DFT results

GGA-PBEsol run on K2SiO3 (#14) finished: ΔEf = -2.38 eV/atom; vs experiment: K2SiO3 (phase not stated): formation enthalpy -1548.1 kJ/mol (single crystal, 298.15 K, HF solution calorimetry)
r²SCAN run on Ru2TiGe (Fm-3m) finished: mean atomic volume = 13.8 Å3/atom
CAM-B3LYP run on SrHfO3 (#62), based on the r2SCAN crystal structure finished: calculated minimum direct band gap = 9.03 eV; vs experiment: SrHfO3 (Pnma): band gap 6.1 eV (film, spectroscopic ellipsometry)
optB88-vdW run on Fe2(SeO3)3 (#176) (remark: in its own antiferromagnetic order) finished: magnetic moment = 0.00 μB per atom